DFT results

Crystal; Symmetry; System; expt.; Functional; Volume [Å³/atom]
Mn2SbP2; #194; -; -; rev-vdW-DF2; 15.6
intermetallic InSn; #221; -; -; DFT (PBEsol); 25.9
InAlAsSb; Pmm2; -; -; DFT (PBEsol); 28.5
GaP; R-3m; -; GaP (F-43m): volume 20.24 Å³/atom (diffraction); DFT (r2SCAN); 20.6
zircon-type ZrSiO4; -; biaxially strained by +1.5% in the (001) plane; unstrained ZrSiO4 (I41/amd): volume 10.97 Å³/atom (diffraction); PET-OMat-S (machine-learned potential); 11.4
Zr3AlC2 MAX phase; -; -; -; DFT (PBE); 16.0
YGa2AlN4; P-42m; -; -; DFT (PBE); 13.0
CuAu-ordered Ga2PAs; -; -; -; DFT (PBE); 22.2
PbSiCSn; #160; -; -; rev-vdW-DF2; 21.0
BaSrZrSnO6; #216; biaxially strained by +2% in the (001) plane; -; DFT (LDA); 13.9
PbBeS2 (lead beryllium sulfide); #166; -; -; SevenNet-l3i5 (machine-learned potential); 18.6
Sc2YN3 (scandium yttrium nitride); #139; biaxially strained by +0.8% in the (001) plane; -; DFT (PBEsol); 12.5
WMo; R-3m; at 3 GPa; -; PET-OMAD-S (machine-learned potential); 15.8
Ga3AlO6 (gallium aluminum oxide); #146; -; -; MACE-MPA-0 (machine-learned potential); 9.6
rhombohedral potassium metaniobate; #160; -; KNbO3 (P4mm): volume 12.98 Å³/atom (diffraction); PET-OMat-S (machine-learned potential); 13.7
Ga3AlN4 (gallium aluminum nitride); #8; biaxially strained by +2% in the (001) plane; -; PET-OMat-S+D3(BJ) (machine-learned potential); 11.5
TaSiC2; #156; biaxially strained by +1.5% in the (0001) plane; -; DFT (PBE); 12.6
intermetallic In3AgSn; #8; -; -; DFT (PBEsol); 23.8
GaAl3N4 (gallium aluminum nitride); #156; -; -; PET-MAD-S 1.6 (machine-learned potential); 10.7
anhydrite II (anhydrous calcium sulfate); -; biaxially strained by -4.5% in the (010) plane; unstrained CaSO4 (Cmcm): volume 12.73 Å³/atom (diffraction); DFT (PBEsol); 11.8
In4N3As; #25; -; -; PET-OMat-S (machine-learned potential); 18.8
AuCu3-type ScGa3; -; -; volume 17.17 Å³/atom (diffraction); DFT (LDA); 16.1
SiO2; C2/c; -1.6% biaxial strain in the (010) plane; unstrained SiO2 (C2/c): volume 17.22 Å³/atom (diffraction); DFT (PBE); 14.9
ZrTaNb2N4 (zirconium tantalum niobium nitride); #25; biaxially strained by -1% in the (001) plane; -; PET-MAD-S 1.6 (machine-learned potential); 10.8
Li2TaNbO6 (lithium tantalum niobium oxide); #146; biaxially strained by +1% in the (0001) plane; -; SevenNet-l3i5 (machine-learned potential); 11.2
chromium disilicide; #139; -; CrSi2 (P6422): volume 12.02 Å³/atom (diffraction); MACE-MPA-0 (machine-learned potential); 11.8
Sr2NbZrS2O4; I4/m; -; -; MACE-MPA-0 (machine-learned potential); 16.9
B20 cobalt monosilicide; #198; at p = 12 GPa; -; GFN1-xTB (tight binding); 10.9
carborundum; #194; -; SiC (R3m): volume 10.33 Å³/atom (diffraction); DFT (PBE); 8.5
HgBa2CoO4; P4/mmm; -; -; PET-OMat-S (machine-learned potential); 19.3
B2NP; R3m; -1% biaxial strain in the (0001) plane; -; PET-MAD-S 1.6 (machine-learned potential); 8.7
TiSi3O8; Immm; -; -; DFT (PBEsol); 8.5